Calculated properties

- cesium molybdenum bromide CsMo₂Br₇ [#42]: rev-vdW-DF2 volume per atom 29.0 Å^3/atom
- lead chromium fluoride PbCrF₄ [#127]: r²SCAN+U formation energy per atom -2.63 eV per atom
- calcium lead uranium oxide CaPb₂UO₆ [#14]: r²SCAN+rVV10 shear modulus 36 GPa, Young's modulus 97 GPa
- Co₄OCl₆ [#216]: r²SCAN+U magnetic moment per atom 0.00 Bohr magnetons per atom
- Y₂Ti₂O₅S₂ [#139]: r2SCAN volume per atom 14.8 Å^3/atom
- La₃SiO [#221], at: R: r²SCAN, harmonic lowest zone-center optical phonon frequency from r2SCAN (imaginary modes shown as negative) 95 cm⁻¹, largest vibrational wavenumber at the Brillouin-zone centre (r2SCAN, LO shift omitted) 389 cm⁻¹, ω_min at cell-doubling q-points (r2SCAN, negative if imaginary) -35 cm⁻¹, r2SCAN most negative phonon frequency (0 if no imaginary modes) -35 cm⁻¹, ω_max (r2SCAN) 404 cm⁻¹, frequency of the softest phonon at R from r2SCAN DFT (negative if the mode is unstable) 30 cm⁻¹
- potassium chromium oxide K₂CrO₂ [#71]: r2SCAN volume per atom 16.5 Å^3/atom
- scandium rhodium germanide ScRhGe [#62]: r2SCAN formation energy per atom -1.05 eV per atom
- europium copper beryllium germanide Eu₂CuBe₃Ge₄ [#115]: r2SCAN volume per atom 16.6 Å^3/atom
- Mn₂(BO₃)(CO₃) [#1]: r2SCAN theoretical band gap 0.49 eV
- strontium zirconium fluoride Sr₂ZrF₈ [#121]: r2SCAN magnetic moment per atom 0.00 Bohr magnetons per atom
- sodium lithium antimonide Na₅LiSb₂ [#187]: r2SCAN magnetic moment per atom 0.00 Bohr magnetons per atom
- Ta₅Si₃N [#193]: r2SCAN magnetic moment per atom 0.00 Bohr magnetons per atom
- CuMg(CO₃)₂ [#2]: r2SCAN maximum on-site magnetic moment 0.71 μB, magnetization 0.12 T, energy advantage of parallel spin alignment over the best alternative arrangement 0.0 meV per magnetic atom
- NbMoO₂F₄ [#87]: r²SCAN+U maximum on-site magnetic moment 1.63 μB, magnetization 0.00 T, energy advantage of parallel spin alignment over the best alternative arrangement -29 meV per magnetic atom
- silver cadmium iron selenide Ag₂CdFe₂Se₅ [#36]: r2SCAN magnetic moment per atom 0.00 Bohr magnetons per atom
- Cs2Cr2OF5 [Fmm2]: r²SCAN+U crystal density 4.88 g/cm^3, signed distance to the hull of all other phases (positive above) 147 meV/atom
- vanadium oxide V₃O₅ [#14]: r²SCAN+U theoretical Eg^dir 0.46 eV [experiment: V3O5 (P2/c): optical gap 0.62 eV (298 K)]
- ytterbium aluminum silicide Yb₂AlSi₂ [#127]: r2SCAN volume per atom 19.9 Å^3/atom [experiment: volume 19.34 Å³/atom (diffraction)]
- CaNi4Sn [Cmmm]: r²SCAN+rVV10 formation energy per atom -0.22 eV per atom
- potassium magnesium bromide KMgBr₃ [#160]: HSE06 volume per atom 34.1 Å^3/atom
- LiBeAlF6 [P312]: r2SCAN crystal density 3.46 g/cm^3, signed distance to the hull of all other phases (positive above) 170 meV/atom, crystal binding energy relative to isolated atoms 5.01 eV per atom
- calcium titanium oxide Ca₂Ti₅O₁₂ [#2]: r2SCAN high-frequency dielectric constant ε∞ (r2SCAN) 5.69
- cesium ytterbium bromide CsYbBr₃ [#127]: PBE magnetic moment per atom 0.00 Bohr magnetons per atom
- zirconium titanium chloride Zr₂TiCl₆ [#8]: r²SCAN+rVV10 (remark: the magnetic order is undecided) magnetic moment per atom 0.00 Bohr magnetons per atom
- CrGeO₄ [#88], transition: Curie: r²SCAN+U fit to orders mean-field TC from exchange constants fitted to the energies of magnetic configurations 344 K, Curie-Weiss temperature from energy mapping 344 K, spin-wave bandwidth (total-energy mapping method) 168 meV, spin stiffness D (fit to magnetic orderings) 186 meV Å²
- La3SnC [Pm-3m]: BEEF-vdW crystal density 6.36 g/cm^3, DOS(EF) 0.54 per eV per atom
- cesium manganese chloride Cs₂MnCl₆ [#225], double counting: following, kelvin: 600: PBEsol+DMFT at 600 K magnetic-ion share of the DOS at whichever edge of that gap has the smaller share 8 %
- AgAlTe2 [I-42d]: PBE magnetic moment per atom 0.00 Bohr magnetons per atom
- rubidium cobalt oxide Rb₃Co₂O₅ [#8]: r²SCAN+U formation energy per atom -1.35 eV per atom
- lithium silver iodide LiAgI₂ [#141]: r2SCAN crystal density 5.42 g/cm^3, signed distance to the hull of all other phases (positive above) 39 meV/atom, crystal binding energy relative to isolated atoms 2.55 eV per atom
- potassium chromium chloride KCrCl₃ [#15]: r²SCAN+U crystal density 2.66 g/cm^3, signed distance to the hull of all other phases (positive above) -2 meV/atom